PBE0@PBE run on beta-SiC(110) surface, H-passivated thin film, t = 9.2 Å finished: calculated E_gap = 3.62 eV [experimental value: bulk SiC (3C, F-43m): band gap 2.2 eV (298 K)]
HSEsol run on Al₂InNP₂(112̄0) surface (P3m1), 3.7 Å thin film finished: calculated E_gap = 2.81 eV
PBEsol0 run on SnSiO4 (P21) finished: calculated E_gap = 4.90 eV
DFT-HSE06 run on TaVO5 (P21/m), (001) surface, 12.4 Å film finished: calculated E_gap = 1.89 eV
DFT-PBE run on ZrGeTe(100) surface (P4/nmm), 5.8 Å thin film finished: calculated E_gap = 0.00 eV [experimental value: bulk ZrGeTe (tetragonal ZrSiS-type (PbFCl-type), P4/nmm): band gap 0 eV (metallic, no gap)]
DFT-HSE06 run on CdS (P6₃mc) finished: calculated E_gap = 2.13 eV [experimental value: CdS (phase not stated): band gap 2.4 eV (bulk crystal)]
DFT-PBEsol run on Al₂GaAs₃ (P3m1) finished: calculated E_gap = 1.07 eV
DFT-PBE run on wurtzite HgSe finished: calculated E_gap = 0.00 eV [experimental value: HgSe (F-43m): band gap 0.0 eV (zero-gap material)]